Computed values

crystal	space group	case	functional	remark	result	measured
monoclinic TaNbN2 (tantalum niobium nitride)	Pm	-	DFT (r2SCAN)	-	shortest Nb–neighbor distance in the first coordination shell 2.173 Å; maximum distance from Nb to its first-shell neighbors 2.184 Å	-
trigonal Al2Cu intermetallic	P-3m1	(11-20) biaxial strain, ε_∥ = +4.5%, ε_⊥ = 0	DFT (PBE)	-	DOS within ~0.2 eV of E_F 0.264 states/eV per atom; average Fermi velocity 10.37 10⁵ m/s; strain energy 40.19 meV atom⁻¹; mean in-plane stress σ_∥ (positive = tensile) 8.590 GPa	-
Al2MnNi	P4/mmm	-	DFT (PBEsol)	-	theoretical electronic band gap 0.00 eV	-
D019 WCo3	P63/mmc	-	PW91	-	net magnetization 0.22 Bohr magnetons per atom	-
cubic Mo6CoIr intermetallic	Pm-3	-0.75% biaxial strain parallel to (111)	DFT (PBE)	-	DOS within ~0.2 eV of E_F 1.224 states/eV per atom; spin polarization near E_F -11.35 %; largest local magnetic moment (spin contribution) 1.158 Bohr magnetons; strain energy 2.020 meV atom⁻¹; mean in-plane stress σ_∥ (positive = tensile) -2.688 GPa	-
AgGaSSe	I212121	-	DFT (PBE)	-	ρ 4.994 g/cc; mean nearest-neighbour distance 2.428 Å; a-axis length 5.824 Å; lattice constant b 5.995 Å; lattice parameter c 10.99 Å; average nearest-neighbor distance at the 4-coordinate Ag site 2.617 Å	-
Sb2S3	-	two-dimensional structure, ε_biax = -1% in plane	SCAN	-	ionization energy 5.96 eV	-
simple cubic Bi	Pm-3m	-	DFT (LDA)	-	volume 32.8 A^3/atom	Bi (R-3m): volume 34.99 Å³/atom (4 K, diffraction)
tetragonal Rb4HCl3	P4/mmm	-1.5% biaxial strain parallel to (100)	DFT (PBEsol)	-	lattice parameter c 12.63 Å; ρ 2.839 g/cc; mean nearest-neighbour distance 3.110 Å; shortest H–neighbor distance in the first coordination shell 3.027 Å; maximum distance from H to its first-shell neighbors 3.225 Å; strain perpendicular to the (100) plane 1.219 %	-
rhombohedral ZnSnO3 (zinc tin oxide)	R3c	-1.2% biaxial strain parallel to (0001)	DFT (PBE)	-	a-axis length 5.286 Å; lattice parameter c 14.38 Å; ρ 6.644 g/cc; mean nearest-neighbour distance 2.022 Å; shortest O–neighbor distance in the first coordination shell 2.012 Å; maximum distance from O to its first-shell neighbors 2.338 Å	unstrained ZnSnO3 (R3c): a = 5.262, c = 14.003 Å (powder)
monoclinic Mg2MnAs2O8	P21/c	-	PBE+U	-	volume 14.4 A^3/atom	-
cubic YP (yttrium phosphide)	Fm-3m	-	DFT (PBE)	-	DOS within ~0.2 eV of E_F 0.105 states/eV per atom; Hill shear modulus 59.61 GPa; Young's modulus E in the Hill approximation 145.4 GPa; elastic stiffness c11 201.7 GPa; elastic stiffness c12 28.67 GPa; elastic stiffness c44 46.28 GPa	-
Ba2TiPbO6	Fm-3m	-	DFT (PBE)	without LO-TO splitting	highest optical phonon frequency at Γ 684 cm⁻¹	-
rhombohedral Be3Cd2Zn2Se7 (beryllium cadmium zinc selenide)	R3m	-	DFT (PBEsol)	-	a-axis length 3.904 Å; lattice parameter c 68.44 Å; ρ 5.158 g/cc; mean nearest-neighbour distance 2.331 Å	-
cubic NbP (niobium phosphide)	Fm-3m	-	DFT (PBE)	-	volume 16.3 A^3/atom	-
cubic BaF2	Fm-3m	-	hybrid DFT (HSE06)	-	theoretical electronic band gap 8.74 eV	band gap 10.59 eV (fluorite, low temperature)
orthorhombic Si5C3Ge2	Imm2	-	DFT (LDA)	-	DOS within ~0.2 eV of E_F 0.134 states/eV per atom	-
tetragonal CoAl3 intermetallic	P4/mmm	+1.2% strain applied along the [100] axis	PET-OMat-S (machine-learned potential)	-	strain energy 1.140 meV atom⁻¹; longitudinal stress in uniaxial tension (+) or compression (−) 2.088 GPa	-
tetragonal GdOBr	P4/nmm	(001) biaxial strain, ε_∥ = -3%, ε_⊥ = 0	SevenNet-l3i5+D3(BJ) (machine-learned potential)	without LO-TO splitting	highest optical phonon frequency at Γ 531 cm⁻¹	-
cubic RbAu intermetallic	Pm-3m	-	HSE06@PBE	-	theoretical electronic band gap 0.49 eV	-
BaSrPd4Bi4	C2/m	-	PET-OMAD-S (machine-learned potential)	-	Hill shear modulus 19.09 GPa; Young's modulus E in the Hill approximation 51.86 GPa	-
monoclinic ZrGeSiO6	P2	-	rigid-ion Morse (force field)	without LO-TO splitting	highest optical phonon frequency at Γ 1073 cm⁻¹	-
PbSnGeSe4	-	two-dimensional structure	MS2	doubtful	workfunction 5.73 eV	-
Re2SeTe3	P3m1	-	PET-OMat-S (machine-learned potential)	doubtful: it includes the strain energy of another functional's geometry	enthalpy of formation 0.12 eV atom⁻¹	-
Ag	R-3m	-1.5% uniaxial strain along [1-100]	DFT (LDA)	-	theoretical electronic band gap 0.00 eV	unstrained Ag (phase not stated): band gap 0 eV (a metal, no gap)
HfTi6N7	C2/m	-2.4% uniaxial strain along [001]	DFT (r2SCAN)	-	maximum distance from N to its first-shell neighbors 2.197 Å; mean ε_trans 0.635 %	-
hexagonal Mn2FeGaO5 (manganese iron gallium oxide)	P63/mmc	-	PBE+U	-	a-axis length 3.312 Å; lattice parameter c 23.07 Å	-
TiNbGa2	Pmmm	-1.5% biaxial strain in the (001) plane	revPBE	-	DOS within ~0.2 eV of E_F 0.464 states/eV per atom; average Fermi velocity 4.951 10⁵ m/s	-
MgScCH	P4/mmm	-	DFT (PBE)	-	enthalpy of formation -0.23 eV atom⁻¹	-
L12 Pt3Zn	Pm-3m	+3% strain applied along the [001] axis	MACE-MPA-0 (machine-learned potential)	-	volume 15.2 A^3/atom	unstrained Pt3Zn (Pm-3m): volume 14.75 Å³/atom (diffraction)
monoclinic Ta3WSi2 (tantalum tungsten silicide)	C2	-	AM05	-	DOS within ~0.4 eV of E_F 0.629 states/eV per atom	-
monoclinic Si2CO6	C2	-1.2% strain applied along the [010] axis	DFT (LDA)	-	electron effective mass m* 0.54 mₑ	-